First-principles data

Experiment gives TaB (Cmcm) a volume of 11.21 Å³/atom (diffraction). CrB-type TaB was studied in r2SCAN, where its volume equals 11.2 Å³/atom.

In the lab, unstrained CdSe (P63mc) shows a volume of 28.05 Å³/atom (diffraction). Within Stillinger-Weber (force field), zinc-blende CdSe (under biaxial strain of +0.8% in the (001) plane) is found to have a volume of 27.9 Å³/atom.

LuNi₂B₂C (I4/mmm) was studied in PBEsol, where its volume equals 10.2 Å³/atom.

Measurements on Ca3NSb (Pm-3m) find a volume of 22.87 Å³/atom (diffraction). Ca₃NSb (Pm-3m) was studied in r2SCAN+rVV10, where its volume equals 22.7 Å³/atom.

As measured, Pt (Fm-3m) at ambient pressure has a volume of 15.09 Å³/atom (diffraction). Within r2SCAN, face-centered cubic Pt (under 20 GPa) is found to have a volume of 14.4 Å³/atom.

Within MACE-MPA-0 (machine-learned potential), MgRu2 (Fd-3m) is found to have a volume of 16.0 Å³/atom.

When KH (Fm-3m) is measured, the volume is 23.15 Å³/atom (diffraction). Within PBEsol, KH (Fm-3m) is found to have a volume of 22.0 Å³/atom.

As measured, unstrained ZnS (F-43m) has a volume of 19.09 Å³/atom (diffraction). Within TPSS, sphalerite (ZnS) (under biaxial strain of +3% in the (001) plane) is found to have a volume of 20.2 Å³/atom.